Computed values

* ZnCd2HgSb4 (P21), temperature: 600, bands: hse06, carriers: holes, doping: 19: perturbation theory (r2SCAN) ion-clamped dielectric constant passed to AMSET 25.4
* SiAs5 (P2/m), gap: HSE06, wavelength: 589, thickness: 500: r2SCAN with independent particles and HSE06's gap polarization anisotropy of the absorption onset 1.08 eV, absorption coefficient at 589 nm 7.29 per μm, photovoltaic efficiency limit for an absorber thickness of 500 nm 22.3 %, IPA optical dielectric constant 11.34
* potassium cuprate(III) (Pmmm): r2SCAN+U V/N 14 Å3/atom [experiment: KCuO2 (Cmcm): volume 17.39 Å³/atom (diffraction)]
* HfBiPbO4Cl (P21/c): r2SCAN+rVV10 calculated density 8.84 g/cm^3, E_hull (compound itself excluded from the hull) 100 meV per atom, cohesion energy 5.41 eV atom⁻¹